Computed values

Ge1 Hf1 O4 (P2₁/m), under uniaxial strain of +1.5% in the [100] direction
functional: GGA-PBEsol
lattice constant a: 6.134 Å

Al2 Cu1 (P-3m1), under uniaxial strain of +1.5% in the [1-100] direction
functional: GGA-PBEsol
lattice constant a: 2.877 Å
lattice constant c: 6.144 Å
density: 4.472 g/cm³
mean distance to the nearest neighbour: 2.545 Å
shortest distance from Cu to its first shell of neighbours: 2.545 Å
longest distance from Cu to its first shell of neighbours: 2.877 Å
experimental value: unstrained Al2 Cu1 (I4/mcm): density 4.35 g/cm³

Al3Ga3N4As2 (P3m1), +2.4% biaxial strain in the (0001) plane
functional: GGA-PBEsol
lattice constant a: 3.468 Å
lattice constant c: 16.87 Å
density: 4.686 g/cm³
mean distance to the nearest neighbour: 2.004 Å
shortest distance from As to its first shell of neighbours: 2.326 Å
longest distance from As to its first shell of neighbours: 2.480 Å

N5 Nb3 Ti2 (R-3m), under 20 GPa
functional: GGA-PBEsol
lattice constant a: 2.970 Å
lattice constant c: 37.21 Å
density: 7.787 g/cm³
mean distance to the nearest neighbour: 2.097 Å
mean distance from the Ti site to its 6 nearest neighbours: 2.063 Å

F2 Ge1 O4 V2 (Pnma), +1% isotropic strain within the (100) plane
functional: r²SCAN
lattice constant a: 9.248 Å
lattice constant b: 8.952 Å
lattice constant c: 4.973 Å
density: 4.461 g/cm³
mean distance to the nearest neighbour: 1.837 Å
shortest distance from V to its first shell of neighbours: 1.928 Å
experimental value: F2 Ge1 O4 V2 (Pnma): a = 9.336, b = 8.898, c = 4.912 Å (diffraction, on the paper's own axes)

CaCeAl2O6 (R32), at 2 GPa
functional: GGA-PBEsol
lattice constant a: 5.264 Å
lattice constant c: 12.72 Å
density: 5.388 g/cm³
mean distance to the nearest neighbour: 1.960 Å
mean distance from the Al site to its 6 nearest neighbours: 1.889 Å

Zr2Fe3Ge (P63/mmc)
functional: GGA-PBE
lattice constant a: 5.013 Å
lattice constant c: 8.192 Å
density: 7.871 g/cm³
mean distance to the nearest neighbour: 2.606 Å
shortest distance from Fe to its first shell of neighbours: 2.415 Å
longest distance from Fe to its first shell of neighbours: 2.938 Å
experimental value: a = 5.02, c = 8.169 Å (MgZn2 type)

Cd4 S1 Se1 Te2 (Pm), under 1 GPa
functional: GGA-PBEsol
lattice constant a: 7.155 Å
lattice constant b: 4.369 Å
lattice constant c: 7.555 Å
density: 5.736 g/cm³
mean distance to the nearest neighbour: 2.607 Å
shortest distance from S to its first shell of neighbours: 2.505 Å

As2 Nb1 P2 Ta1 (Cm), under uniaxial strain of +2% in the [001] direction
functional: GGA-PBEsol
lattice constant a: 9.064 Å
lattice constant b: 3.285 Å
lattice constant c: 13.66 Å
density: 7.993 g/cm³
mean distance to the nearest neighbour: 2.519 Å
shortest distance from Nb to its first shell of neighbours: 2.582 Å

O6 Ti1 Zr2 (P-3m1)
functional: r²SCAN
lattice constant a: 3.556 Å
lattice constant c: 8.549 Å
density: 5.789 g/cm³
mean distance to the nearest neighbour: 2.114 Å

Mo₂GaC MAX phase, under uniaxial strain of -2.4% in the [1-100] direction
functional: GGA-PBEsol
lattice constant a: 2.981 Å
lattice constant c: 13.24 Å
density: 8.810 g/cm³
mean distance to the nearest neighbour: 2.250 Å
shortest distance from Ga to its first shell of neighbours: 2.734 Å
longest distance from Ga to its first shell of neighbours: 3.036 Å
experimental value: unstrained Mo2GaC (P63/mmc): a = 3.01, c = 13.18 Å (powder), density 8.79 g/cm³ (theoretical density from lattice parameters)

Bi2 Mn1 Rb4 (C222₁)
functional: GGA-PBE
lattice constant a: 6.833 Å
lattice constant b: 10.93 Å
lattice constant c: 18.15 Å

Ca2 Li1 O6 Os1 (Fm-3m), under 6 GPa
functional: GGA-PBE
lattice constant a: 7.586 Å
density: 5.680 g/cm³
mean distance to the nearest neighbour: 2.037 Å
shortest distance from Ca to its first shell of neighbours: 2.682 Å
longest distance from Ca to its first shell of neighbours: 2.682 Å
change in volume: -5.044 %

S1 Te2 Zn3 (I4/mmm)
functional: GGA-PBEsol
lattice constant a: 3.860 Å
lattice constant c: 16.95 Å
density: 6.357 g/cm³
mean distance to the nearest neighbour: 2.569 Å

NiPtAg2Cu4 (P4/mmm)
functional: GGA-PBEsol
lattice constant a: 4.264 Å
lattice constant c: 11.42 Å
density: 11.57 g/cm³
mean distance to the nearest neighbour: 2.552 Å
shortest distance from Pt to its first shell of neighbours: 2.588 Å
longest distance from Pt to its first shell of neighbours: 3.016 Å

mercuric telluride (F-43m)
functional: GGA-PBEsol
lattice constant a: 6.510 Å
density: 7.900 g/cm³
mean distance to the nearest neighbour: 2.819 Å
experimental value: a = 6.46 Å, density 8.04 g/cm³ (coloradoite, average value)